First-principles data

Formula, Space group, Case, Method, Result, experiment
calcium magnesium tungstate, #225, -, PBEsol0, calculated minimum direct band gap 4.934 eV, -
carborundum, #65, +4.5% shear deformation between [010] and [100], PBE+D3(BJ), calculated energy band gap 0.00 eV, "unstrained SiC (4H polytype, P63mc): band gap = 3.26 eV"